delafossite ScAgO2 (R-3m, No. 166) by HSE -> theoretical largest gap near EF 3.540 eV, theoretical ε(lowest unoccupied) − ε(highest occupied) 3.540 eV; vs observed: optical gap = 3.8 eV (powder, diffuse reflectance)
ZrCuAl2 (P4/mmm), neutral C interstitial, 32-atom cell by r²SCAN -> largest displacement of a host atom 0.108 Å
SnS2 (I41/amd), Re substituting for Sn, 1 in 8 by N12 (remark: doubtful: the moment doesn't fit the electron count, so bands are partly filled on this k-mesh) -> total spin moment ms of the cell 2.333 Bohr magnetons, maximum site-projected spin moment 1.298 Bohr magnetons
BaAu2Sn (P6_3/mmc, No. 194), Pb_Sn, 1/8 substitution by HSE -> substitutional energy 0.38 eV
Zn3SSeTe(1 0 0) (Imm2, No. 44), film thickness 4.0 Å by HSE06@PBE -> IP 5.80 eV
SrSbO2Cl (Cmcm), neutral Sb-on-Sr antisite, 30-atom cell by r²SCAN -> total spin moment ms of the cell 0.999 Bohr magnetons, maximum site-projected spin moment 0.300 Bohr magnetons
NaLi2LaP2 (P-3m1), (10-10) surface, 11.1 Å film by HISS -> IP 4.44 eV
Ag3PTe4 (Pmn21), (110) surface, 11.3 Å film by vdW-DF (remark: doubtful: it includes the strain energy of another functional's geometry) -> specific surface energy 0.15 J/m^2
W5Ag3 (Immm, No. 71) by MS1 -> D(E) averaged from about 0.2 eV below to about 0.2 eV above EF 0.640 states/eV per atom
In2MnHfTiS6 (C2, No. 5) by mBEEF (remark: doubtful: it includes the strain energy of another functional's geometry) -> formation energy -1.08 eV atom⁻¹
Fe2AsPSe2 (P2_1, No. 4) by HSE -> direction-averaged hole mass mh (harmonic mean) 0.975 mₑ, ΔH_mix relative to FePSe (P21/c) and FeAsSe (P21/c) 11.69 meV/atom
HgS (Cmc2_1, No. 36) by SOGGA -> incompressibility 62 GPa; vs observed: HgS (phase not stated): bulk modulus = 68.6 GPa
In3GaTeSe3 (Pm, No. 6) by r2SCAN+D3(BJ) -> average spacing between neighboring layers 8.486 Å
Zr3CuAl3Si2 (P31m, No. 157) by r²SCAN -> a 6.739 Å, length of lattice vector c 3.791 Å
Cs2HgClBr3 (Immm), (100) surface, 8.2 Å film by BEEF-vdW -> IP 5.39 eV
Ta5NbW6 (Immm, No. 71) by OFR2 -> D(E) averaged from about 0.4 eV below to about 0.4 eV above EF 0.781 states/eV per atom
SrCaRhGa(11-20) (R3m, No. 160), film thickness 8.5 Å by HSE (remark: doubtful) -> D(E) averaged from about 0.2 eV below to about 0.2 eV above EF 0.505 states/eV per atom
Ca2LaRh(1 1 0) (Cmcm, No. 63), film thickness 3.7 Å by r²SCAN -> mean distance to the closest neighbouring atom 2.655 Å, extent of the slab's atomic coordinates along the surface normal 3.676 Å, smallest interatomic separation 2.263 Å
Tl2ZnSiTe4(1 0 0) (I-42m, No. 121), film thickness 4.2 Å by HSE -> mean distance to the closest neighbouring atom 2.775 Å, extent of the slab's atomic coordinates along the surface normal 2.745 Å, smallest interatomic separation 2.528 Å
Zr3Nb3Au2 (R32, No. 155) by LDA (remark: doubtful: it includes the strain energy of another functional's geometry) -> formation energy -0.28 eV atom⁻¹
Fe4Rh5Zn (P4/mmm, No. 123) by GGA-PBEsol -> mean atomic volume 13.1 Å³/atom
Pb3CdSnTe5 (Cm), (010) surface, 9.0 Å film by HISS (remark: doubtful: it includes the strain energy of another functional's geometry) -> specific surface energy 0.17 J/m^2
PtCu3 (C2/m) by SOGGA -> D(E) averaged from about 0.4 eV below to about 0.4 eV above EF 0.340 states/eV per atom
ZrTi2V2N5(1 1 0) (I4/mmm, No. 139), film thickness 8.5 Å by GGA-PBEsol -> electron work function 2.94 eV
Ba2SrZn, (110) surface slab, film thickness ~8 Å by r²SCAN -> electron work function 2.39 eV
La3IrAu(1 0 0) (Cmcm, No. 63), film thickness 8.3 Å by r²SCAN -> D(E) averaged from about 0.2 eV below to about 0.2 eV above EF 0.980 states/eV per atom
Mg3Y3Au2Cu(10-10) (P-62m, No. 189), film thickness 13.0 Å by r2SCAN+SOC (remark: doubtful: it includes the strain energy of another functional's geometry) -> specific surface energy 1.33 J/m^2
Pt3Cu4 (C2/m, No. 12) by GGA-PBEsol -> mean atomic volume 13.0 Å³/atom
LiNbO3-type ZnPbO3, neutral v_Pb, supercell of 40 atoms by B1WC -> theoretical largest gap near EF 0.312 eV, theoretical ε(lowest unoccupied) − ε(highest occupied) 0.000 eV, total spin moment ms of the cell 4 Bohr magnetons, maximum site-projected spin moment 0.687 Bohr magnetons
MgLaPd2Zn (I-4m2), neutral Mg vacancy, 25-atom cell by HSE -> D(E) averaged from about 0.4 eV below to about 0.4 eV above EF 0.417 states/eV per atom
Ca2CdI6 (P-31m, No. 162), free-standing 2D crystal, thickness 1 layer by TASK -> IP 7.20 eV
Bi2Ge3O9 (P6_3/m, No. 176), P_O (next to 1 Ge), 1/18 substitution by r²SCAN -> total spin moment ms of the cell 1 Bohr magnetons, maximum site-projected spin moment 0.421 Bohr magnetons